First-principles data

compound & space group & case & theory & remark & result & observed \\
\hline
S$_{2}$Zr & P-3m1, #164 & - & PBE+D3(BJ) & - & elastic constant C33 46.53 GPa; elastic constant C44 12.84 GPa & - \\
B$_{2}$O$_{6}$ZnZr & R-3, #148 & - & DFT (PBEsol) & doubtful: it includes the strain energy of another functional's geometry & energy of formation -2.55 eV/atom & - \\
Ag$_{2}$O$_{2}$Pd & Immm, #71 & at 8 GPa & PET-OMat-S (machine-learned potential) & - & volume 13.1 Å³/atom & Ag2O2Pd (Immm) at ambient pressure: volume = 13.56 Å³/atom (diffraction) \\
Ca$_{2}$O$_{6}$ScV & I4/m, #87 & +1% biaxial strain in the (001) plane & HSE06 hybrid DFT & - & theoretical band gap 2.87 eV & - \\
Ba$_{2}$C$_{6}$CdOs & Fm-3m, #225 & - & MACE-MPA-0 (machine-learned potential) & - & energy of formation 1.60 eV/atom & - \\
Co$_{6}$FeMn & P4/mmm, #123 & - & DFT (PBEsol) & - & energy of formation 0.05 eV/atom & - \\
In$_{6}$S$_{7}$ & P2$_{1}$/m, #11 & - & DFT-LDA & doubtful: it includes the strain energy of another functional's geometry & energy of formation -0.63 eV/atom & - \\
Ge$_{4}$NiPd$_{2}$Pt & Pm, #6 & -0.8% biaxial strain in the (001) plane & DFT (PBE) & - & density of states within about 0.2 eV of the Fermi level 0.325 states/eV per atom & - \\